DFT results

Fr$_{2}$P$_{3}$ in No. 69 was studied in PBEsol, where its theoretical smallest direct gap equals 0.673 eV.
C$_{28}$H$_{14}$O$_{6}$ in No. 14 (external pressure of 4 GPa) was studied in HSE06+D3(BJ), where its theoretical smallest direct gap equals 0.996 eV and its hole mass (harmonic mean over directions) equals 1.736 m_e.
YAgSSe in P21 (at 4 GPa) was studied in PBEsol, where its theoretical smallest direct gap equals 0.892 eV.
R-niobium(V) oxide in No. 12 (ε$_{biax}$ = -0.75% in the (100) plane) was studied in HSE06, where its theoretical smallest direct gap equals 4.485 eV and its hole mass (harmonic mean over directions) equals 1.849 m_e. Experimentally, unstrained Nb2O5 (orthorhombic, Pbam) has a band gap of 3.5 eV.
Within HSE06, CdBiAsO5 in P-1 is found to have a theoretical smallest direct gap of 4.706 eV.
CsSrCaO$_{6}$Cl in No. 146 was studied in DSH, where its theoretical smallest direct gap equals 5.359 eV.
C$_{2}$H$_{8}$ZnN$_{2}$O$_{4}$Te$_{2}$ in No. 14 (external pressure of 8 GPa) was studied in B3PW91, where its theoretical smallest direct gap equals 3.310 eV.
PbSn$_{2}$Mg$_{2}$Te$_{5}$ in No. 107 was studied in TPSS, where its theoretical smallest direct gap equals 0.716 eV.
Within HSE06, monoclinic indium germanate (ε$_{biax}$ = -1.2% in the (100) plane) is found to have a theoretical smallest direct gap of 3.982 eV, an energy relative to the unstrained cell of 2.602 meV/atom and a mean in-plane stress, positive in tension of -2.450 GPa. Measurements on unstrained In2Ge2O7 (C2/m) find a band gap of 4.43 eV.
BeZnO$_{2}$ in No. 122 was studied in r²SCAN, where its theoretical smallest direct gap equals 3.357 eV.
AlGeP in No. 156 was studied in B1WC, where its theoretical smallest direct gap equals 1.828 eV and its median energy of the optical transitions equals 5.009 eV.
Within evGW0@PBEsol, C2Cl4N3P in Cmcm (at 6 GPa) is found to have a theoretical smallest direct gap of 5.538 eV.
Within LDA, C$_{4}$H$_{6}$N$_{4}$O$_{3}$Se$_{2}$ in No. 2 is found to have a theoretical smallest direct gap of 3.187 eV.
Within GW (G0W0@r2SCAN), Ge$_{3}$SeTe$_{2}$ in No. 71 is found to have a theoretical smallest direct gap of 0.185 eV.
NaBaSrO6At in F-43m was studied in HSE06, where its theoretical smallest direct gap equals 2.939 eV.
SiGe$_{4}$ in No. 166 (external pressure of 1.5 GPa) was studied in WC, where its theoretical smallest direct gap equals 0.241 eV. In experiments on Si0.2Ge0.8 (hexagonal (lonsdaleite, 2H) random alloy, P63/mmc), the band gap is 0.57 eV (nanostructure, 4 K, photoluminescence).